Formula, Space group, Case, Method, Remark, Result, measured
fluorite-type PtAl2, Fm-3m, +1% biaxial strain in the (001) plane, RPBE, -, volume 18 Å^3/atom, unstrained PtAl2 (Fm-3m): volume 17.20 Å³/atom (diffraction)
InGa3Se3S, P3m1, +0.5% uniaxial strain along [0001], PBE+D3(BJ), -, unit-cell parameter a 3.792 Å; lattice parameter c 16.13 Å; D_calc 4.902 g/cm3; nearest-neighbor distance averaged over all atoms 2.482 Å; shortest Ga–neighbor distance in the first coordination shell 2.447 Å; distance from gallium to the furthest atom in its first coordination sphere 2.627 Å, -
ordered AlP0.4As0.4Sb0.2, No. 160, -, GGA-PBEsol, -, calculated direct band gap 0.670 eV, -
Al3P3N8, No. 166, -, PET-OMAD-S (machine-learned potential), -, incompressibility 277 GPa, -
GeSi3C3Sn, No. 156, 2 GPa, rev-vdW-DF2, -, unit-cell parameter a 3.201 Å; lattice parameter c 25.22 Å; D_calc 4.625 g/cm3; nearest-neighbor distance averaged over all atoms 1.994 Å; shortest Sn–neighbor distance in the first coordination shell 2.046 Å; distance from tin to the furthest atom in its first coordination sphere 2.258 Å, -
ordered Ge0.5Si0.5O2, No. 65, +2.4% [001] uniaxial strain, PBE0@PBE, -, calculated band gap 5.6 eV, -
MgPbF6, No. 123, 6 GPa, revTPSS, -, electronic density of states near the Fermi level (within about 0.2 eV) 0.284 states/eV per atom, -
ZrVSiGe, No. 25, -, GGA-PBEsol, -, distance from germanium to the furthest atom in its first coordination sphere 2.863 Å, -
CaCl2, Fm-3m, +3.38% shear strain between [110] and [001], HSE06@PBE, -, calculated band gap 6.4 eV, "unstrained CaCl2 (Pnnm): band gap 10.5 eV (single crystal, XPS and quantum yield)"
MgZn2Te3, No. 186, -, MACE-MPA-0 (machine-learned potential), without LO-TO splitting, maximum zone-center phonon frequency (no LO-TO splitting) 259 cm⁻¹, -
Li3V8ZnO16, No. 115, -, r²SCAN, -, maximum local spin moment 1.500 μB, -
ZnGeTi2O6, No. 146, ε_biax = -3% in the (0001) plane, GGA-PBE, -, volume 11 Å^3/atom, -